ZrSi2 (Cmcm), at 6 GPa; r2SCAN meta-GGA; longest Si–neighbour distance in the first coordination sphere: 2.931 Å; dilatation ΔV/V: -4.269 %
monoclinic CrK3Mo2O6 (C2/m, monoclinic); OFR2 (remark: not the ground state; doubtful: it includes the strain energy of another functional's geometry); E_f: -1.67 eV per atom
hexagonal ordered Sn0.25Si0.75 (P-6m2, hexagonal); PET-OMat-S (machine-learned potential); volume: 23.9 Å3/atom
monoclinic ordered Sc0.75Al0.25N (C2/m, monoclinic), (001) in-plane biaxial strain of +0.75%; B3LYP; calculated Eg (direct): 2.815 eV
hexagonal copper aluminum diselenide (P6_3/mmc, hexagonal); PET-MAD-S 1.6 (machine-learned potential); volume: 22.0 Å3/atom [experiment: CuAlSe2 (I-42d): volume = 21.54 Å³/atom (diffraction)]
hexagonal Pd5Sr (P6/mmm, hexagonal); r2SCAN+rVV10; volume: 18.4 Å3/atom [experiment: volume = 18.37 Å³/atom (diffraction)]
SrCaCl2Br2 (P-1); DFT (PBEsol); electron effective mass: 0.36 m0
rhombohedral Cd3Mg2STe4 (R3m, rhombohedral); GW (G0W0 from r2SCAN); calculated Eg (direct): 1.976 eV